Computed values

## tetragonal In$_2$CuLiTe$_4$ in I-4, #82, under biaxial strain of +3% in the (001) plane, other dimensions fixed
optB88-vdW results
mean electron mass: 0.08 m_e

## hexagonal CoSc$_2$SiN$_4$ in P-6m2, #187
PET-OMat-S (machine-learned potential) results
volume: 11.5 Å³/atom

## hexagonal AlInS$_3$ in P6$_3$/mmc, #194
GGA-PBEsol results
remark: doubtful
lowest optical phonon at the zone centre (negative if imaginary): -28.25 cm⁻¹
mean electronic relative permittivity: 7.651
long-wavelength refractive index (mean over directions): 2.766

## Ca2HfSnO6 in Fm-3m, on the lattice of Sr2HfSnO6
GGA-PBEsol results
mean electron mass: 0.35 m_e

## trigonal ordered Cs$_{0.5}$Rb$_{0.5}$Br in P-3m1, #164
GW (G0W0 from PBE) results
calculated band gap: 6.84 eV

## hexagonal MoWS$_2$Se$_2$ in P-6m2, #187, under biaxial strain of -4.5% in the (0001) plane, other dimensions fixed
HSE06@PBE results
calculated smallest direct gap: 1.796 eV
expt.: MoWS2Se2 (alloy, P63/mmc): optical gap 1.74 eV (nanostructure, UV-Vis absorbance)

## cubic ZnMn in Pm-3m, #221
r²SCAN results
net moment: 1.87 μB/atom

## CdPbO2, sheet, -1% biaxial strain in its plane
HSE03 results
calculated band gap: 2.22 eV

## cubic Sn$_2$K$_2$O$_3$
HSE06@PBE results
calculated band gap: 1.77 eV

## tetragonal Al$_2$CuIrRu$_2$ in P4/mmm, #123
SevenNet-0 (machine-learned potential) results
elastic constant C44: 76.35 GPa
Poisson's ratio (Hill average): 0.391
longitudinal speed of sound in a polycrystal: 5.108 km/s
transverse speed of sound in a polycrystal: 2.164 km/s
elastic Debye temperature: 304.7 K

## Li2TaNbO6 in R-3, +2% biaxial strain in the (0001) plane
GGA-PBEsol results
hole mass (harmonic mean over directions): 1.897 m_e

## trigonal MoTiCaO$_6$ in P312, #149
GGA-PBEsol results
mean electron mass: 2.42 m_e

## Hf$_3$S$_4$Se$_2$, two-dimensional (2D) nanosheet, uniaxial strain ε$_{yy}$ = +0.5%, y in-plane and ⊥ shortest lattice vector
GGA-PBE results
hole mass (harmonic mean over directions): 0.221 m_e
energy relative to the unstrained cell: 0.191 meV/atom
uniaxial stress, positive in tension: 0.366 N/m

## SiC in Cm, +1.6% uniaxial strain along [010], other dimensions held
DFT-LDA results
density of states within about 0.2 eV of the Fermi level: 0.208 states/eV per atom

## tetragonal AlFeBi2O6 in P4/mmm
GGA-PBE results
remark: doubtful
largest spin moment on one atom: 2.151 μB

## tetragonal Cd$_2$ZnF$_2$Br$_4$ in P4/mmm, #123
DFT-LDA results
energy of formation: -1.37 eV/atom